r2SCAN+rVV10 predicts that Cu2S (P21/c) has a volume of 14.5 Å³ per atom. Experimentally, Cu2S (P43212) has a volume of 15.02 Å³/atom (diffraction). r²SCAN predicts that As2Hf (Pnma) has a formation energy of -0.84 eV per atom. r2SCAN+rVV10 predicts that Ba2BiN2Nb (P21/m) has a volume of 26.5 Å³ per atom. r²SCAN gives Ba4Fe3O9 (Cm) a volume of 15.4 Å³ per atom.